Simulation summary

Experiment gives Rb2PdC2 (P-3m1) a = 5.36 Å (295 K, synchrotron powder diffraction). LDA predicts that Rb₂PdC₂ (P3̄m1, no. 164) has a density of 4.103 g/cm³, a mean distance to the nearest neighbour of 2.118 Å, a lattice constant a of 5.208 Å, a lattice constant c of 5.193 Å and a mean distance from the Rb site to its 12 nearest neighbours of 3.415 Å. PBE predicts that crednerite CuMnO₂ (+3.6% shear strain between [001] and [010]) (remark: not the ground state) has a net moment of 1.00 μB/atom. When SrZrO3 (Pnma) is measured, the volume is 13.79 Å³/atom (diffraction). vdW-DF2 predicts that SrZrO₃ (Cm, no. 8) has a volume of 16.1 Å³/atom. LDA gives Al₂PAs (P3m1, no. 156) (+2.4% biaxial strain in the (0001) plane) a volume of 21.9 Å³/atom.